According to GGA-PBEsol, monoclinic Sr$_3$Y$_8$CuF$_{32}$ [Cm] (compare: mixture) has a PBEsol equilibrium volume of 13.45 Å³ per atom, an E$_f$ (PBEsol) of -3.895 eV atom⁻¹ and a maximum local magnetic moment (PBEsol) of 0.68 Bohr magnetons.
According to GGA-PBEsol, trigonal Y$_5$Cu$_4$Sb$_3$ [P$\bar{3}$m1] (compare: mixture) has a PBEsol equilibrium volume of 23.09 Å³ per atom and an E$_f$ (PBEsol) of -0.680 eV atom⁻¹.
At the GGA-PBEsol level, Ti5Al3N3 [P3m1] (compare: mixture) shows a PBEsol equilibrium volume of 12.59 Å³ per atom and an E$_f$ (PBEsol) of -1.260 eV atom⁻¹.
According to GGA-PBEsol, cubic SrZn$_{12}$ [Fm$\bar{3}$c] (compare: mixture) has a PBEsol equilibrium volume of 16.00 Å³ per atom and an E$_f$ (PBEsol) of -0.185 eV atom⁻¹.
At the GGA-PBEsol level, orthorhombic copper germanate [Pmma] (compare: mixture) shows a PBEsol equilibrium volume of 12.29 Å³ per atom, an E$_f$ (PBEsol) of -1.208 eV atom⁻¹ and a maximum local magnetic moment (PBEsol) of 0.55 Bohr magnetons. As measured, it has a volume of 11.95 Å³/atom (diffraction).
According to GGA-PBEsol, La2N3H3 [C2/m] (compare: mixture) has a PBEsol equilibrium volume of 14.16 Å³ per atom and an E$_f$ (PBEsol) of -0.904 eV atom⁻¹.
At the GGA-PBEsol level, monoclinic Ta$_2$Au$_6$Al [C2/m] (compare: mixture) shows a PBEsol equilibrium volume of 16.72 Å³ per atom and an E$_f$ (PBEsol) of -0.197 eV atom⁻¹.
According to GGA-PBEsol, full-Heusler Fe$_2$TiSi (compare: elements) has a PBEsol equilibrium volume of 11.13 Å³ per atom and an E$_f$ (PBEsol) of -0.776 eV atom⁻¹.